Task: estimate the r2SCAN+U result for Li2MnSiO4 (Pmn2_1) (remark: without LO-TO splitting).
Answer: highest optical phonon frequency at Γ 923 1/cm

Task: estimate the DFT (r2SCAN) result for ordered CdSn0.5Si0.5P2 (I-4) (remark: without LO-TO splitting).
Answer: highest optical phonon frequency at Γ 455 1/cm

Q: What does r2SCAN+rVV10 give for ordered SrSe0.8S0.2 (I4/mmm) (remark: without LO-TO splitting)?
A: The highest optical phonon frequency at Γ is 237 1/cm.

Q: What does DFT (r2SCAN) give for Ruddlesden–Popper Li2SrTa2O7 (I4/mmm) (remark: without LO-TO splitting)?
A: The highest optical phonon frequency at Γ is 788 1/cm.

Q: What does DFT (r2SCAN) give for ordered CaSe0.2S0.8 (C2/m) (remark: without LO-TO splitting)?
A: The highest optical phonon frequency at Γ is 280 1/cm.

Task: estimate the DFT (r2SCAN) result for Sr2YGaS5 (Cmc2_1) (remark: without LO-TO splitting).
Answer: highest optical phonon frequency at Γ 403 1/cm

Q: What does r2SCAN+rVV10 give for GeS (Imm2) (remark: without LO-TO splitting)?
A: The highest optical phonon frequency at Γ is 309 1/cm.

Task: estimate the DFT (r2SCAN) result for Bi2MoO6 (Pbca) (remark: has imaginary modes; without LO-TO splitting).
Answer: highest optical phonon frequency at Γ 906 1/cm
When Bi2MoO6 (gamma, Pca21) is measured, the highest zone-centre phonon is 853 cm⁻¹ (powder, Raman).